compound & case & theory & volume per atom [Å^3/atom] & expt. \\
\hline
1T-TiSe$_{2}$ & - & DFT (LDA) & 19.7 & volume 21.80 Å³/atom (diffraction) \\
cubic NbKO$_{3}$ & -1% (001) biaxial strain & DFT-PBEsol & 12.5 & unstrained NbKO3 (P4mm): volume 12.98 Å³/atom (diffraction) \\